Simulation summary

[BEEF-vdW] W₃GeSi₅, (110)-oriented slab, roughly 9 Å in thickness, outermost Ge sites occupied by Pt: E_vac − EF = 4.81 eV
[HSE06 hybrid DFT] Mg3PtGa3Ge2 in P-62m, (10-10) surface, 5.8 Å film: E_vac − EF = 4.19 eV
[r2SCAN meta-GGA] NbReS2Te2 in Imm2, (110) surface, 10.2 Å film: E_vac − EF = 4.74 eV
[DFT (PBEsol)] TiMo in Pmmn, (010) surface, 4.7 Å film: E_vac − EF = 3.68 eV
[mBEEF] hexagonal Sc₂RuAl₃(10-10) slab in P6₃/mmc, hexagonal, 13.7-Å-thick slab: E_vac − EF = 3.62 eV
[r2SCAN meta-GGA] trigonal IrRhCoCu(11-20) slab in P3m1, trigonal, 5.3-Å-thick slab (remark: doubtful): E_vac − EF = 4.59 eV
[HSE06 hybrid DFT] monoclinic TaNb₆Mo₂(100) slab in C2/m, monoclinic, 14.6-Å-thick slab: E_vac − EF = 3.75 eV
[vdW-DF] monoclinic K₂RuBr₆(001) slab in C2/m, monoclinic, 11.8-Å-thick slab: E_vac − EF = 5.54 eV
[r2SCAN meta-GGA] monoclinic Rh₃Sn₄(100) slab in C2/m, monoclinic, 6.3-Å-thick slab: E_vac − EF = 4.25 eV
[DFT (PBEsol)] monoclinic CoNiSi₂(100) slab in P2₁, monoclinic, 4.4-Å-thick slab: E_vac − EF = 4.81 eV
[EV93] TaRh2 in I41/amd, (001) surface, 12.0 Å film: E_vac − EF = 4.16 eV
[HSE12s] Sc₂ZrNiAu₂Al₃, (010)-oriented slab, thickness ≈ 12 Å, indexed as {10-10} in the underlying hexagonal cell, Cu substituted for the outermost Au: E_vac − EF = 3.69 eV
[r2SCAN meta-GGA] CaLa₂Ir, (11-20)-oriented slab, thickness ≈ 8 Å, indices referred to the ordered cell, Ba substituted for the outermost Ca: E_vac − EF = 2.58 eV
[r2SCAN meta-GGA] Ni6SnTe2 in I4mm, (100) surface, 7.5 Å film: E_vac − EF = 4.54 eV
[r2SCAN+rVV10] hexagonal La₃Rh₂AgIn₃(10-10) slab in P-62m, hexagonal, 19.6-Å-thick slab: E_vac − EF = 2.77 eV
[HSE06 hybrid DFT] monoclinic AlSb(010) slab in Cm, monoclinic, 8.0-Å-thick slab: E_vac − EF = 4.51 eV [expt.: AlSb (zincblende, F-43m): work function = 4.86 eV]
[HSE03] orthorhombic La₂Au(001) slab in Pnma, orthorhombic, 4.7-Å-thick slab: E_vac − EF = 2.55 eV
[r2SCAN+SOC] Rh3In in I4/mmm, (100) surface, 3.9 Å film: E_vac − EF = 4.68 eV
[r2SCAN meta-GGA] Y₂GeAs, (010)-oriented slab, thickness ≈ 11 Å, indices referred to the ordered cell, Lu substituted for the outermost Y: E_vac − EF = 4.08 eV
[r2SCAN meta-GGA] monoclinic Sc₃Ir₂Ga₄(001) slab in C2/m, monoclinic, 13.9-Å-thick slab: E_vac − EF = 4.19 eV
[r2SCAN+SOC] rhombohedral PdAu₂(10-11) slab in R-3m, rhombohedral, 8.6-Å-thick slab: E_vac − EF = 5.08 eV
[BEEF-vdW] HfAgZn, (11-20)-oriented slab, roughly 9 Å in thickness, outermost Ag sites occupied by Au: E_vac − EF = 4.77 eV
[DFT (PBEsol)] Cu2InSn in Pmmn, (001) surface, 7.1 Å film: E_vac − EF = 3.94 eV
[N12-SX] Zr₂AlSi₂, (100)-oriented slab, thickness ≈ 8 Å, indices referred to the ordered cell, In substituted for the outermost Al: E_vac − EF = 4.07 eV
[HSE06 hybrid DFT] orthorhombic Ru₂Ni₃Al₅(100) slab in Cmmm, orthorhombic, 6.1-Å-thick slab: E_vac − EF = 4.73 eV
[TASK] BeSe, As substituting for Se in a sheet, 12.5% As (remark: doubtful): E_vac − EF = 5.75 eV
[MS-PBEl] AgIn in P21/m, (100) surface, 13.0 Å film: E_vac − EF = 3.90 eV
[r2SCAN meta-GGA] simple hexagonal graphite (C), free-standing 2D crystal, 1L (remark: doubtful): E_vac − EF = 4.27 eV [expt.: C (graphene, P63/mmc): work function = 4.6 eV (monolayer)]
[DFT (PBEsol)] orthorhombic Ti₂MoC₃(001) slab in Pnma, orthorhombic, 13.7-Å-thick slab: E_vac − EF = 4.23 eV
[DFT (PBEsol)] NbRuCo, (11-20) film, about 8 Å thick, with Al for the outermost Co: E_vac − EF = 4.32 eV
[DFT (PBEsol)] YIr₄Ga₆, (001)-oriented slab, thickness ≈ 9 Å, indices referred to the ordered cell, Cd substituted for the outermost Ga: E_vac − EF = 4.10 eV
[DFT (PBEsol)] orthorhombic Hf₂IrSi₂(100) slab in Immm, orthorhombic, 7.5-Å-thick slab: E_vac − EF = 4.43 eV